Calculated properties

Compound & Space group & Theory & Remark & Result & experimental value \\
\hline
monoclinic RbCu(SeO$_4$)$_2$ & C2/m & HSE06 & - & calculated smallest direct gap 2.30 eV; calculated E$_g$^SOC 2.05 eV & - \\
YVO3 & P63cm & HSE06 & - & calculated smallest direct gap 2.34 eV & YVO3 (orthorhombic perovskite, G-type spin and C-type orbital order, Pnma): band gap 1.5 eV (single crystal, 10 K, reflectivity with Kramers-Kronig analysis) \\
rhombohedral Rb$_2$HgNpBr$_6$ & R$\bar{3}$ & HSE06 & - & calculated smallest direct gap 1.76 eV & - \\
Sb2Se3 & Fdd2 & HSE06 & - & calculated smallest direct gap 0.54 eV; calculated E$_g$^SOC 0.38 eV; calculated spin-orbit-corrected direct band-gap energy 0.40 eV & Sb2Se3 (phase not stated): smallest direct gap 1.17 eV (polycrystal, stoichiometric), band gap 1.18 eV (direct) \\
KNiBr3 & P63/mmc & r²SCAN+U+rVV10 & - & calculated smallest direct gap 2.66 eV & - \\
monoclinic NaTcF$_5$ & C2/c & r2SCAN & - & calculated smallest direct gap 1.92 eV & - \\
TmDy$_2$Cs$_3$Se$_6$ & C2/m & HSE06 & 4f levels left out & calculated smallest direct gap 3.05 eV & - \\
tetragonal La$_2$O$_2$(SO$_4$) & I$\bar{4}$2m & HSE06 & - & calculated smallest direct gap 6.79 eV; calculated E$_g$^SOC 6.73 eV & La2O2(SO4) (monoclinic, C2/c): band gap 5.3 eV \\
triclinic LiGeTe$_2$ & P$\bar{1}$ & r²SCAN+rVV10 & - & calculated smallest direct gap 0.83 eV; calculated E$_g$^SOC 0.54 eV & - \\
orthorhombic Li$_2$SrSbH & Cmcm & r2SCAN & - & calculated smallest direct gap 1.53 eV; calculated E$_g$^SOC 1.33 eV & - \\
triclinic CsK$_2$Fe$_3$(P$_2$O$_7$)$_2$Cl & P$\bar{1}$ & HSE06 & - & calculated smallest direct gap 3.96 eV & - \\
tetragonal NaRuO$_4$ & I4$_1$/a & HSE06 & - & calculated smallest direct gap 1.80 eV & - \\
orthorhombic Sc$_3$TaO$_7$ & Cmcm & HSE06 & - & calculated smallest direct gap 4.73 eV; calculated E$_g$^SOC 4.71 eV; calculated spin-orbit-corrected direct band-gap energy 4.71 eV & - \\
NaGdCu6O8 & Pm-3 & r2SCAN & - & calculated smallest direct gap 0.34 eV & - \\
ZnSc2Te4 & Fd-3m & HSE06 & - & calculated smallest direct gap 0.19 eV; calculated E$_g$^SOC 0.00 eV & - \\
BaPuV2O8 & C2/m & r2SCAN & - & calculated smallest direct gap 1.28 eV; calculated E$_g$^SOC 1.24 eV & - \\